## triclinic FeMgO8V2 (space group P-1)
r2SCAN+U results
bulk modulus B: 81 GPa

## rhombohedral Ni6O17V2W2 (space group R32)
r2SCAN+U+rVV10 results
bulk modulus B: 89 GPa

## monoclinic O7P2V (space group C2/c)
r2SCAN+U results
bulk modulus B: 33 GPa

## brucite-type cadmium hydroxide
r2SCAN+D4 results
bulk modulus B: 53 GPa
experiment: bulk modulus = 37.6 GPa (powder, 300 K, X-ray diffraction in a diamond anvil cell)

## vaterite-type YBO3 (space group C2/c)
r2SCAN meta-GGA results
bulk modulus B: 176 GPa
experiment: bulk modulus = 164 GPa (monoclinic pseudo-vaterite, high-pressure powder XRD)

## trigonal Co4Cu3IrNi4 (space group P-3m1)
r2SCAN meta-GGA results
bulk modulus B: 213 GPa

## orthorhombic I3InMg (space group Cmcm)
r2SCAN meta-GGA results
bulk modulus B: 16 GPa

## orthorhombic Ir4Sb3Sn (space group Pmmn)
r2SCAN meta-GGA results
bulk modulus B: 177 GPa